We ran DFT-PBEsol on monoclinic LaScO3 (space group P2_1/m) and found that its density is 4.942 g/cm3, its average nearest-neighbor distance ⟨d_NN⟩ is 2.086 Å, its lattice constant a is 6.110 Å, its cell length b is 3.986 Å, its lattice constant c is 6.661 Å and its β (conventional cell) is 106.1 degrees. When LaScO3 (perovskite, Pnma) is measured, the density is 5.786 g/cm³ (from unit-cell volume).

When rhombohedral GaAl3O6 (space group R-3) (ordered, space group R-3, 50% unlike pairs) is calculated with DFT-PBEsol, the volume is 8.9 Å³ per atom.

When tetragonal TiWO5 (space group I4mm) (P = 3 GPa) is calculated with DFT-PBE, the volume is 17.3 Å³ per atom.

When cubic double perovskite Ba2BiSbO6 (-2% axial strain in the [111] direction) is calculated with SevenNet-0 (machine-learned potential), the volume is 16.2 Å³ per atom. As measured, unstrained Ba2BiSbO6 (Fm-3m) has a volume of 15.79 Å³/atom (diffraction).

When tetragonal NaNb4O5F (space group P4/mmm) (+2% equibiaxial strain in (001), other strain components zero) is calculated with WC, the calculated band gap E_g is 0.00 eV.

We ran DFT-PBEsol on rhombohedral NiFe (space group R-3m) and found that its electronic DOS in a window of about ±0.2 eV centered on the Fermi energy is 1.136 states/eV per atom, its spin polarisation of the electronic states near the Fermi level is -56.11 % and its largest atomic spin magnetic moment is 2.603 μ_B. Experiment gives NiFe (alloy, Fm-3m) an ordered moment of 2.6 μB (for Fe, neutron diffuse scattering).

When rhombohedral LiCuPO4 (space group R-3) is calculated with DFT-PBEsol (remark: not the ground state), the largest atomic spin magnetic moment is 0.527 μ_B.

When trigonal Lu2ScIn9 (space group P-3m1) (-1.6% isotropic strain within the (11-20) plane) is calculated with PET-OMAD-S (machine-learned potential), the volume is 22.5 Å³ per atom.

When L12 NbZn3 (space group Pm-3m) is calculated with DFT-PBEsol, the volume is 14.6 Å³ per atom. Experiment gives it a volume of 15.22 Å³/atom (diffraction).

When Cd2SeTe (space group P3m1) is calculated with PBEsol+D3(BJ), the Voigt–Reuss–Hill shear modulus is 10.01 GPa, the VRH Young's modulus is 28.30 GPa and the total energy with respect to the R3m structure is 1.83 meV/atom.

We ran AM05 on orthorhombic HfTi3O8 (space group Immm) (+2.25% equibiaxial strain in (001), other strain components zero) (remark: doubtful) and found that its conduction-band effective mass is 1.03 m_e.

We ran DFT-PBE on orthorhombic In6PNAs4 (space group Pmm2) (-2.4% isotropic strain within the (001) plane) and found that its energy difference ΔE with respect to the unstrained lattice is 7.643 meV/atom and its average in-plane stress (tensile positive) is -1.963 GPa.

We ran WC on cubic MnCoAgSn (space group F-43m) (-0.8% axial strain in the [111] direction) and found that its electronic DOS in a window of about ±0.2 eV centered on the Fermi energy is 0.797 states/eV per atom, its average band velocity magnitude at E_F is 3.716 10⁵ m/s, its spin polarisation of the electronic states near the Fermi level is -37.66 % and its largest atomic spin magnetic moment is 3.395 μ_B.

We ran PW91 on body-centered cubic Li and found that its elastic constant C44 is 13.19 GPa and its Poisson's ratio (Voigt–Reuss–Hill average) is 0.358. As measured, it has a C44 of 10.8 GPa (bcc, 78 K) and a Poisson's ratio of 0.36 (bcc, 298 K).

When Sr2FeAs2O8 (space group C2/m) is calculated with PBE+U, the volume is 16.4 Å³ per atom.

We ran r2SCAN+rVV10 on rhombohedral Sb3AsSe3 (space group R3m) (+2.4% [1-100] uniaxial strain, lateral dimensions fixed) (remark: doubtful) and found that its conduction-band effective mass is 1.82 m_e.